DFT results

TaWSe$_4$ (tantalum tungsten selenide) in P$\bar{6}$m2, no. 187
functional: PBE+D3(BJ)
mean atomic volume: 21 Å³ per atom

HgMn3Te4 in P-3m1
functional: PET-OMat-S (machine-learned potential)
polycrystalline shear modulus in the Voigt-Reuss-Hill approximation: 7.98 GPa
Young's modulus (Voigt–Reuss–Hill average): 20.14 GPa
single-crystal elastic constant C11: 39.73 GPa
single-crystal elastic constant C12: 10.05 GPa
single-crystal elastic constant C13: 7.18 GPa
single-crystal elastic constant C33: 14.36 GPa

indium monoselenide (InSe), isolated sheet, +2% biaxial strain in its plane
functional: PBE0@PBE
calculated energy gap: 2.3 eV

WC-type tungsten mononitride, -0.75% uniaxial strain along [11-20]
functional: DFT-PBEsol
mean atomic volume: 10 Å³ per atom
observed: unstrained WN (P-6m2): volume = 10.23 Å³/atom (diffraction)

CoNi$_3$Si$_8$ (cobalt nickel silicide) in Cmmm, no. 65, +0.8% uniaxial strain along [010]
functional: DFT-r2SCAN
electronic density of states near the Fermi level (within about 0.4 eV): 0.157 states/eV per atom
total energy per atom referenced to zero strain: 0.350 meV per atom
uniaxial stress σ (positive in tension): 1.171 GPa

HgBe3S3Se in P3m1
functional: DFT-r2SCAN
bulk modulus: 79 GPa

Ca$_2$TiSnO$_6$ (calcium titanium tin oxide) in P4/mmm, no. 123
functional: rigid-ion Morse (force field)
remark: without LO-TO splitting
ω$_{max}$(Γ): 861 1/cm

ordered Cs$_{0.5}$K$_{0.5}$CoF$_4$ in P4/nmm, no. 129
functional: PBE+U
magnetization M: 0.0 μB per atom

KLi$_2$CrO$_3$ (potassium lithium chromium oxide) in Pnma, no. 62
functional: PBE+U
magnetization M: 0.4 μB per atom

WSeTe, isolated sheet, -1% biaxial strain in its plane
functional: r2SCAN+D3(BJ)
remark: doubtful
IP: 5.5 eV

lanthanum scandate (LaScO$_3$) in R$\bar{3}$c, no. 167, at 2 GPa
functional: DFT (LDA)
cell length a: 5.682 Å
lattice parameter c: 13.52 Å
ρ: 6.114 g/cm³
mean nearest-neighbour (NN) spacing: 2.109 Å
shortest La nearest-neighbour distance: 2.328 Å
longest La bond length in the first coordination shell: 2.328 Å
observed: LaScO3 (perovskite, Pnma) at ambient pressure: density = 5.786 g/cm³ (from unit-cell volume)

ordered In$_{0.5}$Ga$_{0.25}$Al$_{0.25}$N in Cm, no. 8, -1% uniaxial strain along [100]
functional: GFN1-xTB (tight binding)
total energy per atom referenced to zero strain: 0.462 meV per atom
uniaxial stress σ (positive in tension): -1.001 GPa